Simulation summary

With rSCAN, we obtain for BaAg<sub>2</sub>GeS<sub>4</sub> in I222 a calculated smallest direct gap of 1.346 eV. With HSEsol, we obtain for a (010)-oriented InAl<sub>3</sub>AsSb<sub>3</sub> surface in Cm (4.3 Å film) a calculated smallest direct gap of 2.227 eV. Calculations on RhSnTe in P2<sub>1</sub>/c with r²SCAN yield a calculated smallest direct gap of 0.482 eV. With HSE06, we obtain for a (110)-oriented beta-TaNO surface (10.5 Å film) a calculated smallest direct gap of 2.918 eV. Measurements on bulk TaNO (P21/c) find a smallest direct gap of 2.67 eV (powder, optical).